Computed values

We ran GGA-PBE on rocksalt ZrN (under uniaxial strain of +3% in the [111] direction) (remark: without LO-TO splitting) and found that its highest zone-center phonon is 465 cm-1.
When cubic perovskite KZnF₃ (Pm3̄m, No. 221) (under uniaxial strain of -1.6% in the [001] direction) is calculated with GGA-PBE (remark: without LO-TO splitting), the highest zone-center phonon is 415 cm-1. In the lab, unstrained KZnF3 (Pm-3m) shows a highest zone-centre phonon of 408.1 cm⁻¹ (single crystal, infrared reflectivity at room temperature).
We ran GGA-PBEsol on RuNiAl₂ (P4/mmm, No. 123) (+0.8% isotropic strain within the (001) plane) (remark: without LO-TO splitting) and found that its highest zone-center phonon is 397 cm-1.
When CuPt-ordered InP₀.₅As₀.₅ (ε = +1% along [0001], all other strain components zero) is calculated with LDA (remark: without LO-TO splitting), the highest zone-center phonon is 305 cm-1.
We ran GFN1-xTB (tight binding) on Ni3Si (Pm-3m) (remark: without LO-TO splitting) and found that its highest zone-center phonon is 159 cm-1.
When ilmenite-type ZnSnO3 (R-3) (+3% biaxial strain in the (0001) plane, other dimensions held) is calculated with GGA-PBEsol (remark: without LO-TO splitting), the highest zone-center phonon is 556 cm-1.
We ran GGA-PBEsol on cubic perovskite CaZrO₃ (at a pressure of 4.5 GPa) (remark: without LO-TO splitting) and found that its highest zone-center phonon is 647 cm-1.
When NbFeSb (F4̄3m, No. 216) is calculated with PET-OMat-S (machine-learned potential) (remark: without LO-TO splitting), the highest zone-center phonon is 268 cm-1.
We ran LDA on rutile TiO₂ (-1.5% isotropic strain within the (110) plane) (remark: without LO-TO splitting) and found that its highest zone-center phonon is 848 cm-1. Measurements on unstrained TiO2 (rutile, P42/mnm) find a highest zone-centre phonon of 24.78 THz (B2g mode, Raman scattering).
We ran PBE+D3(BJ) on 1T-NbTe2 (P-3m1) (+3.38% shear strain between [1-100] and [0001]) (remark: without LO-TO splitting) and found that its highest zone-center phonon is 259 cm-1. Measurements on unstrained NbTe2 (monoclinic distorted 1T, C2/m) find a highest zone-centre phonon of 254.1 cm⁻¹ (Raman spectroscopy).
When NiNbMo₂ (Fm3̄m, No. 225) is calculated with MACE-MPA-0 (machine-learned potential) (remark: without LO-TO splitting), the highest zone-center phonon is 184 cm-1.
We ran GGA-PBEsol on Sc₂InGaO₆ (P3̄m1, No. 164) (remark: without LO-TO splitting) and found that its highest zone-center phonon is 655 cm-1.